DFT results

A (100) slab of tetragonal RhTi2Si2 (space group P4/mbm) (t_film = 9.1 Å) was studied in LDA, where its density of states within about 0.2 eV of the Fermi level equals 0.625 states/eV per atom.
Within HISS, a (10-10) slab of hexagonal Zr2Hf (space group P6/mmm) (t_film = 17.1 Å) is found to have a density of states within about 0.2 eV of the Fermi level of 0.637 states/eV per atom.
Within r2SCAN+SOC, Ga substituting for Ge in Sr2Au4Al3Ge (space group P-4m2) (1 in 4) is found to have a density of states within about 0.4 eV of the Fermi level of 0.393 states/eV per atom.
Measurements on undoped HZn2BO4 (P21) find a band gap of 5.33 eV (powder, 295 K, diffuse reflectance). A neutral O vacancy (site 4 of 4) in HZn2BO4 (space group P21) (32-atom cell) was studied in PBEsol, where its calculated widest gap near the Fermi level equals 3.045 eV and its calculated gap between filled and empty levels equals 3.045 eV.
tetragonal Mo3VTa2 (space group P4/mmm) was studied in HSEsol, where its density of states within about 0.2 eV of the Fermi level equals 0.624 states/eV per atom.
Within r2SCAN, a neutral copper interstitial (Cu_i) in rhombohedral CuAg6 (space group R-3m) (in the silver-rich limit, using a cell of 28 atoms) is found to have a defect formation energy of 1.53 eV.
orthorhombic Al2Fe5MnNb4 (space group Amm2) was studied in PBEsol, where its energy of mixing from Nb2Mn3Al and Nb2Fe3Al in the P63/mmc structure equals -2.262 meV/atom, its Poisson's ratio (Hill average) equals 0.282, its longitudinal speed of sound in a polycrystal equals 6.681 km/s, its transverse speed of sound in a polycrystal equals 3.679 km/s and its elastic Debye temperature equals 515.5 K.
Within r2SCAN, SrMgC4 (space group C2/m) is found to have a mean electron mass of 0.47 electron masses.